Calculated properties

compound; symmetry; observed; theory; atomic volume [A^3/atom]
PbHgO; P4/nmm; -; r²SCAN+rVV10; 22.7
YZn₃; Cmcm, #63; YZn3 (Pnma): volume = 18.62 Å³/atom (diffraction); r²SCAN; 18.4
CsFeVSe₃; P2₁/m, #11; -; r²SCAN; 26.3
Zn₂SiAs₃; Imm2, #44; -; r²SCAN; 21.5